{"formula": "zinc molybdenum oxide", "sg": "P2/c, monoclinic", "case": "H_O center (2-fold site), 1 in every 16 substituted", "xc": "HSE06 hybrid DFT", "calculated widest gap in the density of states around E_F [eV]": 2.337, "calculated occupied-unoccupied gap [eV]": 2.337, "net spin magnetic moment per cell [μB]": 1, "measured": "ZnMoO4 (P2/c): optical gap = 3.17 eV (at an unstated temperature, by optical absorption, on a powder of microcrystals)"}
{"formula": "CsRbY2Se4", "sg": "P-6m2", "case": "neutral Rb-on-Cs antisite, 32-atom cell", "xc": "HSE06 hybrid DFT", "calculated widest gap in the density of states around E_F [eV]": 2.782, "calculated occupied-unoccupied gap [eV]": 2.782}
{"formula": "zincblende boron nitride", "xc": "HSE06 hybrid DFT", "calculated widest gap in the density of states around E_F [eV]": 5.800, "calculated occupied-unoccupied gap [eV]": 5.800, "measured": "band gap = 6.1 eV (zinc blende, indirect)"}
{"formula": "In4P3Sb", "sg": "Pmm2", "case": "Pb substituting for In (next to 2 P and 2 Sb), 1 in 16", "xc": "r²SCAN+rVV10", "calculated widest gap in the density of states around E_F [eV]": 0.234, "calculated occupied-unoccupied gap [eV]": 0.000}
{"formula": "PbN2S2", "sg": "P212121, orthorhombic", "case": "Va_N^× center (1-fold site), supercell of 40 atoms", "xc": "DFT-LDA", "calculated widest gap in the density of states around E_F [eV]": 0.608, "calculated occupied-unoccupied gap [eV]": 0.185}
{"formula": "SnBi2SrO6", "sg": "R3, rhombohedral", "xc": "DD-r²SCANH", "calculated widest gap in the density of states around E_F [eV]": 4.622, "calculated occupied-unoccupied gap [eV]": 4.622}
{"formula": "silver tetrathioarsenate", "sg": "Pmn21, orthorhombic", "case": "Na_Ag center (site 2 of 2), 1 in every 12 substituted", "xc": "GW (G0W0@PBEsol)", "calculated widest gap in the density of states around E_F [eV]": 1.072, "calculated occupied-unoccupied gap [eV]": 1.072}
{"formula": "wolframite-type indium orthovanadate", "sg": "P2/c, monoclinic", "case": "Zr_In center, 1 in every 4 substituted", "xc": "GGA-PBEsol", "calculated widest gap in the density of states around E_F [eV]": 1.828, "calculated occupied-unoccupied gap [eV]": 0.000}
{"formula": "Pd3Na2O4", "sg": "Immm, orthorhombic", "case": "Va_O^× center, supercell of 36 atoms", "xc": "GW (G0W0@r²SCAN)", "calculated widest gap in the density of states around E_F [eV]": 1.195, "calculated occupied-unoccupied gap [eV]": 1.195}
{"formula": "H2MnP2O7", "sg": "C2/c, monoclinic", "case": "Cr_Mn center, 1 in every 4 substituted", "xc": "GGA-PBEsol", "calculated widest gap in the density of states around E_F [eV]": 1.169, "calculated occupied-unoccupied gap [eV]": 1.169}
{"formula": "PbMgSSe", "sg": "P2/m, monoclinic", "case": "Va_S^× center, supercell of 32 atoms", "xc": "B1WC", "calculated widest gap in the density of states around E_F [eV]": 1.196, "calculated occupied-unoccupied gap [eV]": 1.196}
{"formula": "LiCuIn2Se4", "sg": "I-42m", "case": "Cd substituting for In, 1 in 8", "xc": "rev-vdW-DF2", "calculated widest gap in the density of states around E_F [eV]": 0.329, "calculated occupied-unoccupied gap [eV]": 0.000, "measured": "undoped LiCuIn2Se4 (alloy, I-42d): band gap = 1.5 eV"}
{"formula": "SnCa2S4", "sg": "Pbam, orthorhombic", "xc": "GW (G0W0@r²SCAN)", "calculated widest gap in the density of states around E_F [eV]": 1.939, "calculated occupied-unoccupied gap [eV]": 1.939, "measured": "SnCa2S4 (orthorhombic): band gap = 2.32 eV"}
{"formula": "LaMgNO", "sg": "Pca21, orthorhombic", "case": "Ga_Mg center, 1 in every 8 substituted", "xc": "HSE06 hybrid DFT", "calculated widest gap in the density of states around E_F [eV]": 1.779, "calculated occupied-unoccupied gap [eV]": 0.000}
{"formula": "GaBNP", "sg": "Pmc21, orthorhombic", "xc": "AM05", "calculated widest gap in the density of states around E_F [eV]": 0.394, "calculated occupied-unoccupied gap [eV]": 0.394}
{"formula": "CrNaRb2Cl6", "sg": "Fm-3m, cubic", "xc": "HSE06 hybrid DFT", "calculated widest gap in the density of states around E_F [eV]": 3.881, "calculated occupied-unoccupied gap [eV]": 3.881, "largest single-site spin moment (m_max) [μB]": 2.920}
{"formula": "MnAgLi2Cl6", "sg": "P1, triclinic", "case": "Va_Cl^× center (site 3 of 6), supercell of 30 atoms", "xc": "HSE06 hybrid DFT", "calculated widest gap in the density of states around E_F [eV]": 2.311, "calculated occupied-unoccupied gap [eV]": 0.195, "net spin magnetic moment per cell [μB]": 13, "largest single-site spin moment (m_max) [μB]": 4.542}
{"formula": "Sn2OF5", "sg": "C2/m, monoclinic", "case": "Ge_Sn center (site 1 of 3), dopant: Ge, 12.5%", "xc": "TASK", "calculated widest gap in the density of states around E_F [eV]": 3.748, "calculated occupied-unoccupied gap [eV]": 3.748}
{"formula": "CaGe3S4", "sg": "Pm, monoclinic", "case": "H_i^× center, supercell of 32 atoms", "xc": "DFT-LDA", "remark": "doubtful: the cells may differ in a second way, such as a distortion that only some of them made, so their differences needn't come from the stated change", "calculated widest gap in the density of states around E_F [eV]": 0.412}
{"formula": "In2GaAs2Sb", "sg": "Pmm2", "case": "P substituting for As (site 3 of 4), 1 in 8", "xc": "HSE06 hybrid DFT", "calculated widest gap in the density of states around E_F [eV]": 0.278, "calculated occupied-unoccupied gap [eV]": 0.278}
{"formula": "CuYBaS3", "sg": "Cmcm, orthorhombic", "xc": "HSE06 hybrid DFT", "calculated widest gap in the density of states around E_F [eV]": 2.147, "calculated occupied-unoccupied gap [eV]": 2.147}
{"formula": "dimagnesium tricarbide", "sg": "Pnnm, orthorhombic", "case": "Ni_Mg center, dopant: Ni, 25%", "xc": "SOGGA11", "calculated widest gap in the density of states around E_F [eV]": 0.551, "calculated occupied-unoccupied gap [eV]": 0.000}
{"formula": "beta-diboron trioxide", "case": "Br_O center (3-fold site), 1 in every 18 substituted", "xc": "HSE06 hybrid DFT", "calculated widest gap in the density of states around E_F [eV]": 4.772, "calculated occupied-unoccupied gap [eV]": 2.261, "net spin magnetic moment per cell [μB]": 1, "largest single-site spin moment (m_max) [μB]": 0.144, "measured": "undoped B2O3 (amorphous): optical gap = 7.2 eV"}
{"formula": "In7P2As2Sb3", "sg": "I-4m2, tetragonal", "xc": "HSE06 hybrid DFT", "calculated widest gap in the density of states around E_F [eV]": 0.293, "calculated occupied-unoccupied gap [eV]": 0.293}
{"formula": "Ga3Al5As8", "sg": "Cm", "xc": "SOGGA", "calculated widest gap in the density of states around E_F [eV]": 0.996, "calculated occupied-unoccupied gap [eV]": 0.996}
{"formula": "RbHS", "sg": "P21/m", "xc": "DFT-LDA", "calculated widest gap in the density of states around E_F [eV]": 2.835, "calculated occupied-unoccupied gap [eV]": 2.835}
{"formula": "Ca3Al3Si2SbO14", "sg": "P321", "case": "N substituting for O (next to 1 Al and 1 Si), 1 in 42", "xc": "r2SCAN meta-GGA", "remark": "doubtful: the cell isn't fully relaxed", "calculated widest gap in the density of states around E_F [eV]": 2.627, "calculated occupied-unoccupied gap [eV]": 1.825}
{"formula": "iron orthovanadate", "sg": "Imma, orthorhombic", "case": "Va_V^× center, supercell of 24 atoms", "xc": "CAM-B3LYP", "remark": "doubtful", "calculated widest gap in the density of states around E_F [eV]": 4.527, "calculated occupied-unoccupied gap [eV]": 4.527, "net spin magnetic moment per cell [μB]": 1, "largest single-site spin moment (m_max) [μB]": 3.417, "measured": "undoped FeVO4 (phase I, P-1): band gap = 2.1 eV"}
{"formula": "InPd2Zr2Sb", "sg": "I-42d, tetragonal", "case": "Co_Pd center, 1 in every 8 substituted", "xc": "r2SCAN meta-GGA", "calculated widest gap in the density of states around E_F [eV]": 0.611, "calculated occupied-unoccupied gap [eV]": 0.000}
{"formula": "AlIn4P2As3", "sg": "Cm, monoclinic", "xc": "HSEsol", "calculated widest gap in the density of states around E_F [eV]": 0.837, "calculated occupied-unoccupied gap [eV]": 0.837}
{"formula": "AgLaCa2F8", "sg": "I4/mmm, tetragonal", "case": "Ag_Ca^× center, supercell of 24 atoms", "xc": "TASK", "calculated widest gap in the density of states around E_F [eV]": 5.560, "calculated occupied-unoccupied gap [eV]": 0.000}
{"formula": "Hf2Se3Te", "sg": "Cm", "case": "neutral Cu interstitial, 36-atom cell", "xc": "HSE06+D3(BJ)", "calculated widest gap in the density of states around E_F [eV]": 0.383, "calculated occupied-unoccupied gap [eV]": 0.000}